First-principles data

compound & space group & case & theory & remark & net spin moment [μB per atom] & observed \\
\hline
Co & - & (111) film, about 8 Å thick, with Ni for the outermost Co & LDA & - & 1.17 & - \\
MnFe2Co(110) surface & P4mm & 5.9 Å film & PBEsol & - & 2.16 & - \\
Cu & - & (001) film, about 11 Å thick, with Ni for the outermost Cu & PBEsol & - & 0.15 & - \\
CoSb2O6(100) surface & P4_2/mnm & 4.7 Å film & PBEsol & - & 0.35 & - \\
AlFeP2S6 & - & sheet & vdW-DF2 & - & 0.30 & - \\
CoCu(11-20) surface & P-6m2 & 3.7 Å film & PBEsol & - & 0.89 & - \\
rutile VO2(001) surface & - & 5.7 Å film & r2SCAN & - & 0.33 & - \\
B1 HoS(110) surface & - & 3.9 Å film & PBE & - & 1.64 & - \\
Ni & - & (110) film, about 9 Å thick, with Pt for the outermost Ni & PBEsol & - & 0.59 & - \\
CrPS4 & C2/m & - & r²SCAN+rVV10 & - & 0.50 & - \\
CoNi2Cu & Pmm2 & - & PBEsol & - & 0.68 & - \\
Mn2GaAl(110) surface & Pmmm & 13.0 Å film & PW91 & - & 1.34 & - \\
FeCoB2(010) surface & Pmc2_1 & 11.7 Å film & PBEsol & - & 0.36 & - \\
CoAgCu & P3m1 & - & r2SCAN & not the ground state & 0.61 & - \\
MnFe2 & P-3m1 & - & r2SCAN & - & 1.90 & - \\
TiTaO4 & I4_1md & - & PBE & - & 0.17 & - \\
2H-BaCoO3 & P63/mmc & - & AM05 & - & 0.20 & - \\
FeAl & Pm-3m & - & LDA & - & 0.34 & - \\
CoNiSi2 & Pmm2 & - & LDA & - & 0.00 & - \\
Fe2Co(010) surface & Fmmm & 6.0 Å film & PBEsol & - & 2.32 & - \\
quaternary Heusler VFeCoAl(110) surface & - & 6.0 Å film & AM05 & - & 0.05 & - \\
FeCoPtNi & Cm & - & TPSS & - & 1.33 & Fe0.25Co0.25Ni0.25Pt0.25 (alloy, Fm-3m): saturation moment per atom = 1.464 μB (magnetization isotherm at 50 K) \\
La2MnGa6 & - & (111) film, about 10 Å thick (on the ordered crystal's own axes), with Al for the outermost Ga & PBEsol & - & 0.22 & - \\
Sr2FeO3Cl & P4/nmm & - & r2SCAN & not the ground state & 0.68 & - \\
CeCu2Ge2(100) surface & I4/mmm & 8.2 Å film & PBEsol & - & 0.15 & - \\
BaMn2As2(101) surface & I4/mmm & 3.7 Å film & AM05 & not the ground state & 1.35 & - \\
HfVTe4 & P2/m & - & vdW-DF-cx & - & 0.22 & - \\
Ru & - & (10-10) film, about 9 Å thick, with Co for the outermost Ru & LDA & - & 0.39 & - \\
PdCoNi5AgIn4 & Pmm2 & - & LDA & - & 0.09 & - \\
Li2VAlO4 & Pmmn & - & PBE+U & - & 0.25 & - \\
Mn2Fe2Co & Cm & - & PBEsol & doubtful & 0.30 & - \\
Pd2Ni3(001) surface & Immm & 6.8 Å film & PBEsol & - & 0.58 & - \\